GeSSe (P-3m1); LDA; density of states within about 0.2 eV of the Fermi level 0.221 states/eV per atom; shear modulus (Hill average) 21.62 GPa; Young's modulus (Hill average) 55.53 GPa; elastic constant C11 135.6 GPa; elastic constant C12 54.45 GPa; elastic constant C13 19.32 GPa
intermetallic YHf2Zr (Pmm2), uniaxial [001] strain of +3.6%; PW91; density of states within about 0.2 eV of the Fermi level 0.877 states/eV per atom; mean Fermi velocity 2.794 10⁵ m/s
BrClN2Ti2 (Pmm2); SevenNet-0+D3(BJ) (machine-learned potential) (remark: without LO-TO splitting); top optical phonon 535 cm⁻¹
Mo2S2SeTe (P3m1); rev-vdW-DF2; lattice constant a 3.291 Å; lattice constant c 12.96 Å; density 6.316 g/cm³; mean distance to the nearest neighbour 2.493 Å
cubic SrZrO3 (Pm-3m); GW (G₀W₀@PBE); calculated smallest direct gap 5.272 eV
Ag2AsBiS6Sn (P312); SevenNet-l3i5 (machine-learned potential); energy of formation -0.15 eV per atom
Pt2Co2SiGe3 (Pm); PET-OMat-S (machine-learned potential); lowest optical phonon at the zone centre (negative if imaginary) 75.28 cm⁻¹
bismuth vanadium bromide BiVBr6, sheet; r2SCAN (remark: doubtful: the run may have ended in a false, metastable or unconverged electronic or spin state); largest spin moment on one atom 1.938 μB
Na2ZnBr4 (Pnma); PET-OMat-S (machine-learned potential); volume 31.4 Å³ per atom [observed: volume 29.81 Å³/atom (diffraction)]
GeO6Si2 (C2), -0.8% equibiaxial strain in (001); HSE06@PBE; calculated band gap 6.72 eV
CoAl (R-3m), spins alternating (10-11) planes; LDA (remark: doubtful: it includes the strain energy of another functional's geometry); energy relative to the ferromagnetic start -13.71 meV per Co atom
Cd5SeTe4 (I4/mmm), at 1 GPa; r2SCAN; change in volume -1.754 %
LuScTa2O8 (P2), -1% uniaxial strain along [001]; PBEsol; lattice constant a 4.911 Å; lattice constant b 5.687 Å; lattice constant c 5.095 Å; density 8.291 g/cm³; mean distance to the nearest neighbour 1.959 Å; shortest distance from O to its first shell of neighbours 1.892 Å
CHf2N3Nb2 (Pm), +1.5% biaxial strain in (001), no Poisson relaxation; r2SCAN; mean distance to the nearest neighbour 2.216 Å; shortest distance from N to its first shell of neighbours 2.219 Å; longest distance from N to its first shell of neighbours 2.478 Å
GaInSSe (P-3m1), +3.6% biaxial strain in (0001), no Poisson relaxation; PBE+D3(BJ) (remark: without LO-TO splitting); top optical phonon 277 cm⁻¹
sodium lithium niobium oxide NaLiNbO2 (P3m1); SevenNet-l3i5 (machine-learned potential) (remark: doubtful: it includes the strain energy of another functional's geometry); energy of formation -1.61 eV per atom
AlAsBiP (P3m1), fixed InAlPAs cell; PBE+D3; density of states within about 0.2 eV of the Fermi level 0.283 states/eV per atom; mean Fermi velocity 5.064 10⁵ m/s
SrTiO3 (P63/mmc), +2% uniaxial strain along [1-100], other dimensions held; r2SCAN; calculated band gap 2.22 eV [observed: unstrained SrTiO3 (Pm-3m): band gap 3.2 eV (powder, photoelectrochemical photocurrent spectrum)]
cadmium zinc niobium oxide CdZnNb2O7 (C2); PBE; volume 15.0 Å³ per atom
HgPbSSe (P3m1); PBEsol; density 6.938 g/cm³; mean distance to the nearest neighbour 2.666 Å; lattice constant a 4.200 Å; lattice constant c 8.129 Å; mean distance from the Pb site to its 4 nearest neighbours 2.929 Å
Sc3SbSe3Te3 (Cm); PBEsol; mean distance from the Sc site to its 6 nearest neighbours 2.817 Å
Al4As3In4Sb5 (Pmm2); PBEsol (remark: doubtful: the gap is so narrow that the bands may be inverted); hole mass (harmonic mean over directions) 0.065 m_e
AsGa3N2 (I-4m2), -4.5% biaxial strain in (100), no Poisson relaxation; SCAN; density of states within about 0.2 eV of the Fermi level 0.068 states/eV per atom
AsIn2P (R3m); PBEsol; lattice constant a 4.230 Å; lattice constant c 41.45 Å; density 5.205 g/cm³; mean distance to the nearest neighbour 2.575 Å
zirconium platinum silicide ZrPtSi (Pnma), -3% equibiaxial strain in (001); PBE0+D3(BJ)-ATM; calculated band gap 0.00 eV
hafnium vanadium oxide HfVO4 (I41md); PBEsol; volume 11.0 Å³ per atom
Pb4S4SeZn (Cm); PBEsol; density 7.134 g/cm³; mean distance to the nearest neighbour 2.607 Å; lattice constant a 14.31 Å; lattice constant b 4.116 Å; lattice constant c 10.50 Å; β of the conventional cell 124.0 °
BrCLiSr2 (P4/mmm); PBEsol (remark: doubtful: it includes the strain energy of another functional's geometry); energy of formation -0.37 eV per atom
copper silicide CuSi4 (Ccce); PET-MAD-S 1.6 (machine-learned potential) (remark: doubtful: it relaxed to a cell whose proportions differ from the given one's by over 8%); energy of formation 0.43 eV per atom
manganese cobalt tin oxide MnCoSn2O6 (R3), -1.2% equibiaxial strain in (0001); MACE-MPA-0 (machine-learned potential); energy relative to the unstrained cell 3.144 meV/atom; mean in-plane stress, positive in tension -3.438 GPa
B2MgO6Ti (R-3); PBE; lowest optical phonon at the zone centre (negative if imaginary) 234.2 cm⁻¹
wurtzite CdSe (P63mc); PET-MAD-S 1.6 (machine-learned potential) (remark: without LO-TO splitting); top optical phonon 183 cm⁻¹